According to r²SCAN+rVV10, the (001) surface of RbTiSe2 (C2/c) (8.3 Å film) (remark: doubtful: it includes the strain energy of another functional's geometry) has a surface energy per unit area of 0.69 J m⁻².
At the r²SCAN level, the (001) surface plane of PdHg (P213) (7.8 Å film) shows a workfunction of 4.53 eV.
At the r²SCAN level, the (110) surface plane of Cs2TaBr2I4 (C2/m) (12.9 Å film) shows a workfunction of 3.74 eV.
According to HSE06, a neutral Cl interstitial in Tl2MnGeCl6 (R-3) (30-atom cell) (remark: not the ground state) has a computed largest energy gap near the Fermi level of 2.587 eV, a computed occupied-unoccupied gap of 0.000 eV, a total spin magnetic moment of the cell of 14 μB and a largest on-site spin moment of 4.508 μB.
At the r²SCAN level, LuNiIn (P-62m) shows a calculated density of 10.12 g/cm^3, a mean distance to the closest neighbouring atom of 2.748 Å, an a of 7.349 Å, a c lattice constant of 3.667 Å and an average bond length from Lu to its 11 closest atoms of 3.044 Å.
According to r²SCAN+D3(BJ), an atomically thin sheet of bismuth sulfobromide (P21/m) (5 layers) has an ionisation energy of 6.59 eV.
At the r²SCAN+D3(BJ) level, a neutral missing copper atom (V_Cu) (next to 2 Au and 10 Cu) in AuCu5 (P-62m) (36-atom cell, Cu-rich) (remark: doubtful) shows a defect formation enthalpy ΔH_f of 1.03 eV.
According to HSE06, the (100) surface of Th2NSbO (I-4m2) (10.0 Å film) has a computed energy gap of 0.00 eV.
At the PBEsol level, Ru7SSi8 (P1) (far pair) shows a defect–defect interaction energy (negative if attractive) of -0.443 eV.
According to TASK, an atomically thin sheet of NbTeSeI2 (C2/m) (1 layer) has an ionisation energy of 4.98 eV.
At the r²SCAN level, the (010) surface plane of Ca2Ni2Ge (C2/c) (11.0 Å film) shows a density of states N(E) averaged over approximately E_F ± 0.2 eV of 0.565 states/eV per atom.
At the PBEsol level, cesium uranyl chloride (C2/m) shows an a of 11.87 Å, a unit cell dimension b of 7.606 Å, a c lattice constant of 5.814 Å and a lattice angle β of the conventional cell of 101.0 deg. In experiments on it, a = 11.829, b = 7.648, c = 5.781 Å (single crystal, 100 K, single-crystal X-ray diffraction, on the paper's own axes).
According to PET-OMat-S (machine-learned potential), a neutral Fe-on-Ga antisite (site 2 of 3) in YFe6Ga6 (Immm) (26-atom cell, from the pure elements) has a defect formation enthalpy ΔH_f of 0.94 eV.
According to PET-OMAD-S (machine-learned potential), the (110) surface plane of Y2AgSe (Cmcm) (3.9 Å film) has a surface energy per unit area of 1.11 J m⁻².
At the SevenNet-l3i5 (machine-learned potential) level, Sr4NbSb3O14 (Cm) (remark: doubtful: the cell and its end members may not have kept one structure) shows a Sr2Nb2O7–Sr2Sb2O7 mixing energy (Cmc21 endmembers as reference) of -4.839 meV/atom.
At the PBEsol level, a (010) film of TaW3 (about 9 Å thick ({110} on the underlying cubic axes)) shows an a of 3.179 Å, a unit cell dimension b of 9.002 Å, a mean distance to the closest neighbouring atom of 2.693 Å and a vertical distance between the top and bottom atoms of 6.767 Å.